DFT results

* PtNi5Al2 (R-3m, #166), at a pressure of 6 GPa: PBE volume 11.8 Å³ per atom
* Ti (titanium) (Fm-3m, #225): CHGNet 0.3.0 (machine-learned potential) volume 17.4 Å³ per atom [experiment: Ti (P63/mmc): volume 17.64 Å³/atom (diffraction)]
* TiC (titanium carbide) (P6_3mc, #186): LDA volume 11.2 Å³ per atom [experiment: TiC (Fm-3m): volume 10.13 Å³/atom (diffraction)]
* body-centered cubic silver: EAM (force field) volume 17.2 Å³ per atom [experiment: Ag (Fm-3m): volume 17.05 Å³/atom (293 K, diffraction)]
* InGa5P6 (P3m1, #156): vdW-DF volume 23.2 Å³ per atom
* In2PAs (P-4m2): PBE+D4 volume 27.0 Å³ per atom
* ScAlO3 (scandium aluminate) (R3m, #160), uniaxial [11-20] strain of -1%: rigid-ion Morse (force field) volume 10.3 Å³ per atom [experiment: unstrained ScAlO3 (Pnma): volume 9.30 Å³/atom (diffraction)]
* rock-salt scandium nitride, uniaxial [110] strain of +2.4%: PBEsol volume 11.3 Å³ per atom [experiment: unstrained ScN (Fm-3m): volume 11.39 Å³/atom (diffraction)]
* NbMo3 (Cmmm): r²SCAN volume 16.2 Å³ per atom
* Mn2AuZn (P4/mmm, #123), uniaxial [110] strain of +2%: SevenNet-l3i5 (machine-learned potential) (remark: doubtful: it relaxed to a cell whose proportions differ from the given one's by over 8%) volume 15.9 Å³ per atom
* GaBP2 (R3m, #160), uniaxial [0001] strain of +0.5%: PBE volume 16.1 Å³ per atom
* w-BN (P63mc), +0.5% biaxial strain in the (10-10) plane: LDA volume 5.8 Å³ per atom [experiment: unstrained BN (F-43m): volume 5.91 Å³/atom (diffraction)]
* NbW2MoS8 (Pmm2): GFN1-xTB (tight binding) volume 17.0 Å³ per atom
* CuPt-ordered InAs0.5Sb0.5: CHGNet 0.3.0 (machine-learned potential) volume 32.7 Å³ per atom
* antiperovskite Ca3PbO (Pm-3m, #221), at a pressure of 2 GPa: PET-OMAD-S (machine-learned potential) volume 21.4 Å³ per atom [experiment: Ca3PbO (Pm-3m) at ambient pressure: volume 22.77 Å³/atom (diffraction)]
* ZrSn3Se8 (P-3m1, #164): rVV10 volume 26.8 Å³ per atom
* Si (silicon), at a pressure of 8 GPa: TPSS volume 18.8 Å³ per atom [experiment: Si (Fd-3m) at ambient pressure: volume 20.02 Å³/atom (diffraction)]
* CdP2 (cadmium diphosphide) (I4_122, #98): PBE volume 23.1 Å³ per atom [experiment: CdP2 (Pna21): volume 23.07 Å³/atom (diffraction)]
* NaSb (P4/mmm, #123): r²SCAN volume 25.7 Å³ per atom [experiment: NaSb (P21/c): volume 29.80 Å³/atom (diffraction)]
* NiAsTe (Immm, #71): PBEsol volume 18.1 Å³ per atom
* SrHfMoO6 (F-43m, #216): PBE volume 14.2 Å³ per atom
* PVO4 (I4_1/a, #88): PBEsol (remark: doubtful) volume 8.7 Å³ per atom [experiment: PVO4 (Cmcm): volume 10.65 Å³/atom (diffraction)]
* PtNiAl3 (P3m1, #156), -1% (11-20) biaxial strain: PBEsol volume 14.6 Å³ per atom
* CdI2-type rhodium ditelluride: LDA volume 22.9 Å³ per atom [experiment: RhTe2 (Pa-3): volume 22.27 Å³/atom (diffraction)]
* VMoSi2 (Pmmm, #47): SCAN volume 13.4 Å³ per atom
* Ba2TiSnO6 (P4/mmm, #123), at a pressure of 8 GPa: CHGNet 0.3.0+D3(BJ) (machine-learned potential) volume 13.0 Å³ per atom
* SiSn (I-4m2), at 4 GPa: PET-OMAD-S (machine-learned potential) volume 20.1 Å³ per atom
* Ru7Rh3 (P3m1): PET-OMat-S (machine-learned potential) volume 13.9 Å³ per atom
* InBNP (R3m): SevenNet-l3i5+D3(BJ) (machine-learned potential) volume 14.0 Å³ per atom
* rock-salt lutetium monosulfide (Fm-3m, #225): MACE-MPA-0 (machine-learned potential) volume 19.7 Å³ per atom [experiment: volume 18.85 Å³/atom (diffraction)]
* ordered Mg0.875Hg0.125Se0.75Te0.25 (Amm2, #38): PET-OMAD-S (machine-learned potential) volume 28.1 Å³ per atom
* HfSiC2 (P3m1, #156), -1.5% (11-20) biaxial strain: PET-MAD-S 1.6 (machine-learned potential) volume 12.8 Å³ per atom